Simulation summary

formula  symmetry  system  measured  theory  theoretical bandgap energy [eV]
HfWCo2  P4/mmm  -  -  LAK  0.0
layered perovskite Li2SrTa2O7  #139  under biaxial strain of +1.2% in the (001) plane  unstrained Li2SrTa2O7 (I4/mmm): band gap 3.9 eV (powder, diffuse reflectance)  HSE03  3.4
WTiO4  Pmmm  -  -  PBEsol  0.0
tetragonal strontium titanium iron oxide (Sr2TiFeO6)  #123  -  -  HSEsol  0.0
InGa2AlO6  R3  -  -  LDA  2.6
monoclinic GeO2 (germania)  #15  +1.6% biaxial (001) strain at constant perpendicular cell length  unstrained GeO2 (rutile, P42/mnm): band gap 4.68 eV  PBE0@PBE  5.9
KLaRu2Se6  P4/mmm  -  -  vdW-DF-cx  0.0
hexagonal La-Rh compound La7Rh3  #186  -  band gap 0 eV (D10_2, a metal, no gap)  r2SCAN  0.0
orthorhombic C1 N2 V2 W1  #38  +4.5% biaxial (001) strain at constant perpendicular cell length  -  PBEsol  0.0
β-cristobalite silicon dioxide  #227  +2% biaxial (110) strain at constant perpendicular cell length  unstrained SiO2 (phase not stated): band gap 9.0 eV (indirect)  PBE  5.1
monoclinic ordered Hf0.5Ti0.5O2  #7  -  Hf0.5Ti0.5O2 (orthorhombic, Pbcn): optical gap 3.42 eV (film, as deposited, indirect allowed transition, XPS Hf:Ti 0.48:0.52, optical absorption)  PBEsol  2.9
trigonal Se1 Te1 Zr1  #156  pressure: 2 GPa  -  r2SCAN  0.0